Calculated properties

According to r²SCAN, Pd8TaZr in Cmmm, orthorhombic has a calculated electronic band gap of 0.00 eV. At the r²SCAN+D3(BJ) level, PbTe4Zn2 in I-42m, tetragonal shows a calculated electronic band gap of 0.00 eV. At the r²SCAN level, CuF6LiNa in P312, trigonal shows a calculated electronic band gap of 0.00 eV. At the GGA-PBEsol level, ordered Rb0.4Na0.6Br in C2/m, monoclinic (uniaxially strained by +1% along [001]) shows a calculated electronic band gap of 3.90 eV. According to B3PW91, Br6GaSc in Fm-3m, cubic has a calculated electronic band gap of 1.87 eV. According to GLLB-SC, Cl4KTl in I41/a, tetragonal (biaxially strained by +4.5% in the (100) plane) has a calculated electronic band gap of 4.63 eV. In experiments on unstrained BeO (P63mc), the band gap is 10.5 eV. According to GLLB-SC, BeO in P42/mnm, tetragonal (uniaxially strained by -2% along [100]) has a calculated electronic band gap of 11.08 eV. According to r²SCAN, GaTi2 in Cmcm, orthorhombic (applied [001]–[100] shear of +4.5%) has a calculated electronic band gap of 0.00 eV. Measurements on unstrained MgTe (phase not stated) find a band gap of 3.5 eV (approximate value). At the SCAN0 level, NiAs-type MgTe in P63/mmc, hexagonal (uniaxially strained by +1% along [1-100]) shows a calculated electronic band gap of 2.43 eV. At the GGA-PBEsol level, Cu2HgS2SeSiTe in Cm, monoclinic shows a calculated electronic band gap of 0.30 eV. At the evGW0@r²SCAN level, PbSe2 in Pbcn, orthorhombic shows a calculated electronic band gap of 0.47 eV. At the GW (G0W0 from r²SCAN) level, AgHgO2PS2 in C2, monoclinic shows a calculated electronic band gap of 2.93 eV. At the HSE12 level, Co6Ge4Ir in P3m1, trigonal (remark: doubtful: the cell isn't fully relaxed) shows a calculated electronic band gap of 0.00 eV. According to optB88-vdW, CdMnPdTi in Pmmm, orthorhombic (biaxially strained by +1.5% in the (010) plane) (remark: doubtful) has a calculated electronic band gap of 0.00 eV. Experimentally, unstrained MnCo2Ge (L21 Heusler, Fm-3m) has a band gap of 0 eV (metallic, no gap). At the TASK level, MnCo2Ge in Fm-3m (+1.6% biaxial strain in the (001) plane) shows a calculated electronic band gap of 0.00 eV. At the DFT-LDA level, Ti3SnS5Se3 in P3m1 (on the lattice of Hf3SnS5Se3) (remark: doubtful: the gap is so narrow that the bands may be crossed or inverted) shows a calculated electronic band gap of 0.11 eV. At the HSE06+D3(BJ) level, C6H4ClNO in P21, monoclinic shows a calculated electronic band gap of 1.91 eV. At the HSE06+D3 level, CS2 in Cmce, orthorhombic (2 GPa) shows a calculated electronic band gap of 3.59 eV. According to HSE, Ag2CaS4Sn in I222, orthorhombic has a calculated electronic band gap of 1.53 eV. Experimentally, unstrained O2Si (amorphous, fused silica) has a band gap of 9.0 eV (298 K). At the HSE level, coesite (O2Si) (biaxially strained by -2% in the (100) plane) shows a calculated electronic band gap of 7.76 eV. At the HSE level, Pt2S3Se3Ti in R3, rhombohedral (at the lattice parameters of TiSn2S3Se3) shows a calculated electronic band gap of 1.56 eV. At the r²SCAN level, O6PbSn2Sr in I-42m, tetragonal (biaxially strained by +3% in the (100) plane, cell otherwise fixed) shows a calculated electronic band gap of 1.73 eV. At the HSE level, Pb3STe4Zn2 in R3m, rhombohedral (6 GPa) shows a calculated electronic band gap of 0.00 eV. According to revM06, Cd3Hg3TeS3Se2 in Cm has a calculated electronic band gap of 1.80 eV.